Simulation summary

Calculations on ordered Al0.5Ga0.5N (space group Pmc21) (superlattice, 1/1 stacking) with PET-OMAD-S (machine-learned potential) yield a V/N of 10.9 Å³/atom.
With PBE+D3(BJ), we obtain for a sheet of MoSeTe (two layers, parallel, Se over Te) an interlayer binding energy of the bilayer of 0.361 J/m^2.
Calculations on Al2SbAs (space group P-4m2) (2 + 2 superlattice) with PET-OMAD-S (machine-learned potential) yield a Voigt–Reuss–Hill shear modulus of 30.31 GPa and a Hill-averaged Young's modulus of 77.37 GPa.
With LDA, we obtain for ordered Hf0.5Zr0.5Se0.5Te1.5 (space group P3m1) (superlattice, 2/2 stacking) (remark: doubtful: it includes the strain energy of another functional's geometry) an E_form of -0.99 eV atom⁻¹.
With MACE-MPA-0+D3(BJ) (machine-learned potential), we obtain for a freestanding sheet of ordered In0.5Ga0.5S (bilayer, parallel stacking, S over S) an interlayer binding energy of the bilayer of 0.207 J/m^2.
Calculations on Co3Ge2 (space group P-6m2) with PBEsol yield an E_form of -0.17 eV atom⁻¹.
Calculations on a sheet of MgSiS3 (two layers, turned 180°, S over S) with rev-vdW-DF2 (remark: doubtful) yield a vacuum work function of 5.16 eV.
With PET-OMat-S (machine-learned potential), we obtain for FeCo2 (space group P-6m2) an E_form of 0.05 eV atom⁻¹.
Calculations on Ag2CuAl (space group P4/mmm) with PET-OMAD-S (machine-learned potential) yield a Voigt–Reuss–Hill shear modulus of 35.75 GPa, a Hill-averaged Young's modulus of 97.50 GPa, a c11 of 144.6 GPa, a c12 of 109.2 GPa, a c13 of 107.6 GPa and a c33 of 136.7 GPa.
Calculations on TiNbCu2Al4 (space group P-4m2) with revPBE yield a density of states within about 0.4 eV of the Fermi energy of 0.782 states/eV per atom.
Calculations on ordered NiPdSi0.5Ge1.5 (space group Pm) (superlattice, 1/1 stacking) with PET-OMat-S (machine-learned potential) yield a B_0 of 130 GPa.
Calculations on ordered Cd0.25Hg0.25Zn0.5S0.5Se0.5 (space group P3m1) (superlattice, 1/1 stacking) with HSE06@PBE yield a calculated electronic band gap of 1.58 eV.
With WC, we obtain for PdPtGeSi (space group P21) (superlattice, 2/2 stacking) a density of states within about 0.4 eV of the Fermi energy of 0.287 states/eV per atom.
With PBE+D3(BJ), we obtain for a sheet of GaS (two layers, turned 180°, S over Ga) an EA of 3.91 eV.
With MACE-MPA-0 (machine-learned potential), we obtain for Fe4Sb2TeSe (space group P-6m2) (2 + 2 superlattice) an E_form of 0.03 eV atom⁻¹.
With HSE06@PBE, we obtain for a freestanding sheet of lead(II) chloride (PbCl2) a calculated electronic band gap of 4.05 eV.
Calculations on a freestanding sheet of niobium disulphide (NbS2) (two monolayers stacked with a 180° twist, sulfur above sulfur) with SCAN yield a vacuum work function of 5.46 eV.
Calculations on ordered SnPbSeTe0.5S0.5 (space group P4/mmm) (superlattice, 2/2 stacking) with r²SCAN yield a V/N of 29.1 Å³/atom.
Calculations on ZrSiN2O (space group Cc) with PBE yield a unit-cell edge length a of 10.16 angstrom, a length of lattice vector b of 5.719 angstrom, a length of lattice vector c of 5.390 angstrom, a density of 3.465 g/cm³, a mean NN distance of 1.744 angstrom and a lattice angle β of the conventional cell of 91.43 degrees.
With LDA, we obtain for a freestanding sheet of molybdenum diselenide (MoSe2) an E_form of -0.63 eV atom⁻¹.
Calculations on Fe4CoCuNi2 (space group P4/mmm) (2 + 2 superlattice) with PBEsol yield a magnetic moment per atom of 1.68 μB per atom.
Calculations on SrEuTl4 (space group P-6m2) (1 + 1 superlattice) with LAK yield a maximum local spin moment of 6.517 Bohr magnetons.
With GLLB-SC, we obtain for ordered SnS0.5Se1.5 (space group P3m1) an orientationally averaged effective hole mass (harmonic average) of 0.762 m_0.
Calculations on a freestanding sheet of nickel(II) bromide (NiBr2) (two monolayers stacked with a 180° twist, bromine above bromine) with LDA yield a maximum local spin moment of 1.338 Bohr magnetons.
Calculations on a freestanding sheet of niobium diselenide (NbSe2) with LDA yield a density of states within about 0.2 eV of the Fermi energy of 0.890 states/eV per atom.
With PBEsol, we obtain for hexagonal iron(II) telluride a V/N of 17.3 Å³/atom. As measured, it has a volume of 17.67 Å³/atom (diffraction).
Calculations on MnFeCo2Pd2Ni2 (space group Pmmm) (1 + 1 superlattice) with PBEsol yield a density of 9.758 g/cm³, a mean NN distance of 2.538 angstrom, a unit-cell edge length a of 3.579 angstrom, a length of lattice vector b of 3.601 angstrom, a length of lattice vector c of 7.380 angstrom and an average distance between Fe and its 12 nearest neighbours of 2.550 angstrom.
With PBE, we obtain for ordered ZnSe0.25S0.25Te0.5 (space group P3m1) (superlattice, 2/2 stacking) a density of 5.113 g/cm³, a mean NN distance of 2.486 angstrom, a unit-cell edge length a of 4.154 angstrom, a length of lattice vector c of 27.28 angstrom, an average distance between Se and its 4 nearest neighbours of 2.511 angstrom and an average distance between S and its 4 nearest neighbours of 2.453 angstrom.
Calculations on Ta4Nb2C3N3 (space group P-62m) (superlattice, 2/2 stacking) with PET-OMat-S (machine-learned potential) yield an E_form of -0.74 eV atom⁻¹.
Calculations on Li2AgAuPd2O4 (space group Pmm2) (superlattice, 1/1 stacking) with PBE yield an orientationally averaged effective hole mass (harmonic average) of 0.431 m_0.
Calculations on Ta2Mo2CN (space group P2/m) with r²SCAN yield a V/N of 13.0 Å³/atom.
With r2SCAN+D3(BJ), we obtain for a freestanding sheet of ordered In0.5Ga0.5S0.5Se0.5 (two stacked monolayers, same orientation, selenium over hollow sites) a unit-cell edge length a of 3.805 angstrom, a mean NN distance of 2.491 angstrom, a thickness t measured between outermost atomic centres of 13.10 angstrom and a centre-to-centre interlayer spacing of 8.133 angstrom.